Calculated properties

PbPd2As2 [P4/nmm] by DFT-PBE -> density of states N(E) averaged over approximately EF ± 0.4 eV 0.461 states/eV per atom
Al2PSb [R3m] by PBE0@PBE -> calculated VBM–CBM gap 1.8 eV
CSi3 [P3m1, No. 156], (11-20) facet, 5.1 Å thick film by DFT-r2SCAN -> average nearest-neighbor distance ⟨dNN⟩ 1.961 Å, extent of the slab's atomic coordinates along the surface normal 4.311 Å, minimum nearest-neighbour distance 1.785 Å
In2GaP2As [P3m1], Cd substituting for In (site 4 of 4), 1 in 12 by DFT-PBEsol (remark: doubtful) -> substitution energy 0.9 eV
GaAlAsBi [R3m, No. 160] by DFT (LDA) -> unit-cell edge length a 4.206 Å, unit cell dimension c 20.71 Å
GeC7 [P-43m, No. 215] by DFT-PBEsol -> Voigt–Reuss–Hill shear modulus 319.9 GPa, Young's modulus E in the Hill approximation 727.9 GPa, mixing enthalpy (reference states: Ge and C, both in space group Fd-3m) 690.6 meV per atom, Voigt-Reuss-Hill Poisson ratio ν_VRH 0.138, empirically predicted hardness HV 48.30 GPa, vL (polycrystal) 12.87 km/s
ZnLaSbO [P4/nmm, No. 129], (100) facet, 8.4 Å thick film by PET-OMat-S+D3(BJ) (machine-learned potential) -> γ_surf 0.9 J/m^2
TiZrSr2O6 [I4/m, No. 87], (100) facet, 11.2 Å thick film by B3LYP -> electron affinity χ 2.4 eV
Pt4GeSi3 [Pm], neutral Pt vacancy (site 1 of 4), 32-atom cell, from the pure elements by MACE-MPA-0 (machine-learned potential) -> ΔEf 1.8 eV
ZnBe3S2Se2 [R3m, No. 160], (11-20) facet, 9.0 Å thick film by DFT-PBEsol -> average nearest-neighbor distance ⟨dNN⟩ 2.133 Å, extent of the slab's atomic coordinates along the surface normal 8.302 Å, minimum nearest-neighbour distance 2.006 Å
SnSiO4 [Pmn21], (100) surface, 7.4 Å film by DFT-r2SCAN -> γ_surf 1.7 J/m^2
LaYAl2O6 [Imm2] by HSE03 -> calculated widest band gap in the vicinity of the Fermi level 5.496 eV, calculated gap between the highest occupied and lowest unoccupied levels 5.496 eV
rock-salt LiH, (110) facet, 9.8 Å thick film by DFT-PBE -> electron affinity χ 1.3 eV
Ga2GeSiO7 [Cm, No. 8], (010) facet, 12.2 Å thick film by DFT-PBE -> electron affinity χ 5.3 eV
ordered Mg0.5Zn0.5O [Pmc2_1, No. 26], (010) facet, 11.2 Å thick film by optB88-vdW -> calculated direct band gap 1.892 eV [measured: Mg0.5Zn0.5O (alloy, P63mc): band gap 4.5 eV (film)]
pyrite-type PdSe2, (100) facet, 6.2 Å thick film by DFT (LDA) -> E_vac − EF 5.2 eV [measured: PdSe2 (puckered pentagonal layered, Pbca): work function 4.88 eV (film, 20 layers, Kelvin probe force microscopy)]